Calculated properties

hexagonal close-packed titanium
functional: r2SCAN meta-GGA
density of states within about 0.4 eV of the Fermi level: 1.063 states/eV per atom

LaRu3Si2 in P6/mmm, Ga substituting for Si, 25% Ga
functional: DFT (PBEsol)
density of states within about 0.4 eV of the Fermi level: 0.886 states/eV per atom

LaCuGa3 in I4mm, neutral La vacancy, 25-atom cell
functional: r2SCAN+SOC
density of states within about 0.4 eV of the Fermi level: 0.359 states/eV per atom

SnPb3Se2Te2 in I4/mmm
functional: SevenNet-l3i5 (machine-learned potential)
volume: 32 Å³/atom

ZrSnSe4 in P2/m, No. 10
functional: DFT-LDA
volume: 24 Å³/atom

ordered Sn0.75Si0.25SSe in P1, No. 1
functional: DFT (PBEsol)
volume: 28 Å³/atom

CdMnTe2 in Pmn21, (100) surface, 4.6 Å film
functional: DFT (PBE)
remark: not the ground state
net magnetic moment: 1.2 μB/atom

Na3In2CoO6 in C2/m, (010) surface, 9.4 Å film
functional: MACE-MPA-0 (machine-learned potential)
surface energy: 1.2 J/m2

CsFe2As2 in I4/mmm, No. 139, As-site Si (Si(As)), substitution level 1/10
functional: DFT (PBEsol)
substitution energy: 0.9 eV

HfZrC2 in R-3m, B substituting for C, 1 in 14
functional: MACE-MPA-0 (machine-learned potential)
substitution energy: 1.4 eV

ordered W0.5Mo0.5Te0.5S0.5Se in Pm, No. 6
functional: r2SCAN+D3(BJ)
volume: 21 Å³/atom

iron (Fe) in I4/mmm, No. 139
functional: DFT (PBE)
lattice constant a: 2.419 Å
lattice constant c: 3.683 Å

Hf2TiN3 in P-3m1, No. 164, (10-10)-oriented surface, 10.8 Å thick film
functional: DFT (PBE)
theoretical band gap: 0.0 eV

ordered Hg0.25Zn0.75S in P-4m2, No. 115, neutral vacancy on the Zn sublattice (V(Zn)) (site 1 of 2), 32-atom supercell, +1.2% in-plane biaxial strain, (001)-oriented in the ordered crystal's frame
functional: PBEsol+D3(BJ)
theoretical widest gap near the Fermi level: 1.383 eV
theoretical gap between filled and empty levels: 0.000 eV

CoPd in Pmmm, No. 47
functional: optB88-vdW
density of states within about 0.2 eV of the Fermi level: 0.942 states/eV per atom
spin polarisation near the Fermi level: -65.52 %
largest spin moment on one atom: 1.815 μB
lab value: Co0.5Pd0.5 (alloy, Fm-3m): ordered moment 1.97 μB (for Co, magnetic diffuse neutron scattering)

ordered HgS0.5Se0.5 in P-4m2, No. 115, neutral Hg antisite on the S site (Hg(S)), 32 atoms/cell
functional: DFT (PBEsol)
mean outward shift of the defect site's first shell of neighbours: 0.292 Å
largest shift of a host atom: 0.311 Å